S [P2_1/c, #14]; HSE06+D3; theoretical minimum direct energy gap: 3.614 eV
ordered In0.5Al0.5S [Ima2, #46]; rev-vdW-DF2; hole conductivity effective mass (directional harmonic mean): 0.577 m₀; energy relative to the I4/mcm phase: 47.79 meV atom⁻¹
AlSiO3 [P-31m, #162], -1% uniaxial strain parallel to [1-100]; AM05; theoretical minimum direct energy gap: 5.609 eV
C7H8S [P2_1, #4], under biaxial strain of +3.6% in the (010) plane; r2SCAN+D3(BJ); effective mass of electrons: 1.36 m₀
W3VSe8 [P-6m2, #187], under biaxial strain of +0.8% in the (10-10) plane; r2SCAN+D3(BJ); largest atomic spin magnetic moment: 1.080 μB
YScAu2Cd2 [P4/mmm, #123], under biaxial strain of -3% in the (110) plane; r²SCAN; out-of-plane strain ε⊥ for the (110) orientation: 2.276 %
SrPdSi2 [Cmcm, #63]; rev-vdW-DF2; DOS near EF (about ±0.2 eV): 0.443 states/eV per atom
HfNiSi3 [P2/m], -1.6% biaxial strain in the (100) plane; PBEsol+DMFT; max. long-lived d moment (PM state): 0.005 μB; largest instantaneous d-electron local moment: 0.942 μB; m*/m_band: 1.018
TaMnAl2 [P4/mmm, #123]; GGA-PBEsol; theoretical band gap Eg: 0.00 eV
Ti5ZnCd2 [I4/mmm, #139]; PET-OMAD-S (machine-learned potential); E_f: -0.09 eV atom⁻¹
Sb2O5 [Cmmm, #65]; WC; DOS near EF (about ±0.4 eV): 0.187 states/eV per atom
BaAg2SnSe3Te [P1, #1], under biaxial strain of -2% in the (001) plane; GGA-PBEsol; average volume per atom: 27.8 Å³/atom
Ag3In2Sn2 [I4mm, #107], under biaxial strain of -1% in the (001) plane; PET-OMat-S (machine-learned potential); average volume per atom: 23.0 Å³/atom
ordered YSc1.5Ga0.5N3 [P4mm, #99], under an applied pressure of 5 GPa; HSE12; theoretical minimum direct energy gap: 1.539 eV
BaYSe2H [P4/mmm, #123]; mBEEF; effective mass of electrons: 0.50 m₀
Ti2FeF9 [P-3m1, #164]; CHGNet 0.3.0 (machine-learned potential); average volume per atom: 15.7 Å³/atom
YRu2Zn3 [P6/mmm]; rev-vdW-DF2 (remark: doubtful: it includes the strain energy of another functional's geometry); E_f: -0.19 eV atom⁻¹
ZrMo2SiC4 [P3m1], +1% biaxial strain in the (11-20) plane, other dimensions held; r²SCAN; DOS near EF (about ±0.2 eV): 0.332 states/eV per atom; strain energy: 3.331 meV atom⁻¹; average in-plane stress (σxx + σyy)/2 (tensile > 0): 4.141 GPa
Fe3Ge [Pm-3m, #221]; GGA-PBEsol; single-crystal elastic constant C12: 187.4 GPa; single-crystal elastic constant C44: 117.2 GPa; largest atomic spin magnetic moment: 2.107 μB; Poisson's ratio (Hill): 0.345; aggregate compressional wave velocity VP: 5.974 km s⁻¹; polycrystalline shear wave velocity: 2.908 km s⁻¹; vs experiment: ordered moment = 2.2 μB (for Fe, magnetization and Mossbauer spectroscopy)
CsNa2BiSe4 [I-42m, #121]; SCAN+rVV10; hole conductivity effective mass (directional harmonic mean): 0.767 m₀
Cs2AgAuCl6 [I4/mmm, #139], +0.8% uniaxial strain parallel to [001]; B3LYP; theoretical minimum direct energy gap: 1.585 eV
Na2NiCl5 [I4mm, #107]; HSE (remark: doubtful: it relaxed to a cell whose proportions differ from the given one's by over 8%); theoretical band gap Eg: 1.59 eV
KAuCdS2 [P2/c, #13], +1% uniaxial deformation along [100], cell otherwise fixed; r²SCAN; hole conductivity effective mass (directional harmonic mean): 0.967 m₀; strain energy: 0.171 meV atom⁻¹; stress along the uniaxial loading direction (positive for tension): 0.357 GPa
ZrTaSi [P-62m]; HSE; average volume per atom: 17.8 Å³/atom
LuTiZr6 [P-6m2]; r²SCAN; density: 6.891 g cm⁻³; average nearest-neighbor distance: 3.155 angstrom; lattice parameter a: 6.482 angstrom; unit-cell edge length c: 5.101 angstrom; mean distance between the lutetium site and the 12 closest atoms: 3.209 angstrom
In4Ga2P3As3 [P-4m2, #115]; GGA-PBEsol; bulk elastic modulus: 65 GPa
ScHfAu4 [C2/m, #12], under +4.5% shear between [001] and [010]; BLYP; theoretical band gap Eg: 0.00 eV
BC2V6 [R-3, #148], under biaxial strain of -0.5% in the (0001) plane; BEEF-vdW; DOS near EF (about ±0.2 eV): 0.807 states/eV per atom
MoH3F3 [R3m, #160]; rev-vdW-DF2; theoretical minimum direct energy gap: 2.876 eV
ordered In0.6Al0.4P [R3m, #160]; GGA-PBEsol; bulk elastic modulus: 74 GPa
PtAg3Cu4 [Pmm2, #25], under biaxial strain of +0.5% in the (100) plane; EAM (force field); strain energy: 0.170 meV atom⁻¹; average in-plane stress (σxx + σyy)/2 (tensile > 0): 0.364 GPa
MnGe7SeTe7 [Cm, #8]; GGA-PBEsol; largest atomic spin magnetic moment: 4.062 μB